Simulation summary

| compound | space group | system | method | result | lab value |
|---|---|---|---|---|---|
| Ga6Co5Fe | C2/m | - | r2SCAN meta-GGA | lattice constant a 6.970 Å; lattice constant b 12.06 Å; lattice constant c 4.020 Å | - |
| W4TaSi10 | I4/mmm | Ge(Si) center (site 5 of 5), Ge doping level: 10% | r2SCAN meta-GGA | lattice constant a 3.230 Å; lattice constant c 39.61 Å; mean distance from the doped site to its 10 nearest neighbours 2.699 Å; change in volume per atom 1.154 % | - |
| ordered Ge0.5Si0.5O2 | Cmmm | - | HSE06 hybrid DFT | lattice constant a 6.038 Å; lattice constant b 6.107 Å; lattice constant c 2.763 Å | - |
| W2V11 | R-3m | - | r2SCAN meta-GGA | lattice constant a 4.882 Å; lattice constant c 26.14 Å | - |
| HfNi2Si2 | I4/mmm | Ge substituting for Si, 1 in 18 | r2SCAN meta-GGA | lattice constant a 3.733 Å; lattice constant c 9.622 Å; mean distance from the doped site to its 5 nearest neighbours 2.315 Å; change in volume per atom 0.449 % | - |
| SrPt3Si2 | P63/mmc | Ir substituting for Pt (7-fold site), 1 in 18 | r2SCAN meta-GGA | lattice constant a 4.197 Å; lattice constant c 14.55 Å; mean distance from the doped site to its 7 nearest neighbours 2.571 Å; change in volume per atom -0.136 % | - |
| β-NbBiO4 | - | Sc(Nb) center (site 1 of 2), 1-in-4 replacement | r2SCAN meta-GGA | lattice constant a 5.449 Å; lattice constant b 7.670 Å; lattice constant c 7.814 Å; mean distance from the doped site to its 6 nearest neighbours 2.107 Å; change in volume per atom -2.600 % | - |
| AlHf2Ge4 | P-4m2 | Zr(Hf) center, 1-in-8 replacement | r2SCAN meta-GGA | lattice constant a 3.749 Å; lattice constant c 9.298 Å; mean distance from the doped site to its 10 nearest neighbours 2.890 Å; change in volume per atom 0.234 % | - |
| Zn11PdLa | P-1 | Hg(Zn) center (next to 1 Pd and 9 Zn), 1-in-22 replacement | DFT (PBEsol) | lattice constant a 5.070 Å; lattice constant b 6.839 Å; lattice constant c 6.848 Å; mean distance from the doped site to its 10 nearest neighbours 2.818 Å; change in volume per atom 1.921 % | - |
| β-Ga2Se3 | - | Cu(Ga) center (site 2 of 2), 1-in-12 replacement | r2SCAN meta-GGA | lattice constant a 6.727 Å; lattice constant b 11.75 Å; lattice constant c 6.592 Å; mean distance from the doped site to its 4 nearest neighbours 2.404 Å; change in volume per atom -1.539 % | - |
| NbZr3Se8 | R-3m | - | r2SCAN+D3(BJ) | lattice constant a 7.412 Å; lattice constant c 18.99 Å; density 5.503 g/cm³; mean distance to the nearest neighbour 2.643 Å; mean spacing of the layers 6.331 Å | - |
| WHfO4 | I4_1md | - | r2SCAN meta-GGA | lattice constant a 6.832 Å; lattice constant c 6.095 Å; density 9.952 g/cm³; mean distance to the nearest neighbour 1.994 Å; shortest distance between two atoms 1.940 Å | - |
| stannite-type ZnCu2SiTe4 | - | Se(Zn) center, 1-in-4 replacement | r2SCAN meta-GGA | lattice constant a 6.060 Å; lattice constant c 11.80 Å; mean distance from the doped site to its 4 nearest neighbours 2.967 Å; change in volume per atom 1.897 % | - |
| NbTi2Zr4N7 | R-3m | C(N) center (site 3 of 4), C doping level: 3.57% | r2SCAN meta-GGA | lattice constant a 3.158 Å; lattice constant c 54.31 Å; mean distance from the doped site to its 6 nearest neighbours 2.203 Å; change in volume per atom 0.296 % | - |
| BiPtCuS3 | P2_12_12_1 | - | r2SCAN meta-GGA | lattice constant a 4.953 Å; lattice constant b 7.753 Å; lattice constant c 12.64 Å | a = 4.925, b = 7.715, c = 12.838 Å (diffraction, on the paper's own axes) |
| InAsS2Se2 | C2 | - | r2SCAN meta-GGA | lattice constant a 8.392 Å; lattice constant b 9.552 Å; lattice constant c 5.861 Å; density 4.037 g/cm³; mean distance to the nearest neighbour 2.285 Å; mean distance from As to its 4 nearest neighbours 2.255 Å | - |